Calculated properties

Compound; Space group; System; Theory; Result; experiment
HfSnO4; No. 113; -; PBE; average electron effective mass 0.38 m₀; -
chalcopyrite MgSiN2; I-42d; +1% uniaxial strain along [001], other dimensions held; HSE06@PBE; theoretical lowest direct bandgap 4.991 eV; MgSiN2 (Pna21): smallest direct gap 6.35 eV (film, optical transmittance)